Simulation summary

[r2SCAN] HfZr3Si8 (P-1): V/N = 16.6 A^3/atom
[AM05] NbMoO5 (P4/nmm): V/N = 14.0 A^3/atom
[PBEsol+D4] cesium hydrogen sulfide (P2_1/m): V/N = 28.5 A^3/atom
[PBEsol] Y6Ru4ZnCd (P4/mmm): V/N = 20.4 A^3/atom
[MACE-MPA-0 (machine-learned potential)] MoRuIrO6 (P-3m1), at 6 GPa: V/N = 10.0 A^3/atom
[LAK] rock-salt yttrium monoselenide (Fm-3m), [001] axis strained uniaxially by -0.8%: V/N = 24.6 A^3/atom; vs experimental value: unstrained YSe (Fm-3m): volume = 23.19 Å³/atom (diffraction)
[r2SCAN] Ni5Au3In4 (P3m1): V/N = 15.7 A^3/atom
[PBEsol] Ga3B2N4Sb (Cm): V/N = 13.7 A^3/atom